With PET-MAD-S 1.6 (machine-learned potential), we obtain for Cd6 S3 Se1 Te2 [P3m1] (+1.5% (0001) biaxial strain) a volume of 29.4 Å³ per atom.
In experiments on HgSe (F-43m), the volume is 28.15 Å³/atom (diffraction). Calculations on zinc-blende HgSe [F-43m] with Stillinger-Weber (force field) yield a volume of 28.1 Å³ per atom.
Experiment gives unstrained TiS2 (C2/m) a volume of 39.12 Å³/atom (diffraction). With GFN1-xTB (tight binding), we obtain for cubic TiS2 (+0.75% (001) biaxial strain) a volume of 19.0 Å³ per atom.
With rigid-ion Morse (force field), we obtain for Mg2 O4 Zr1 [Imma] (+1% [010] uniaxial strain) a volume of 12.1 Å³ per atom.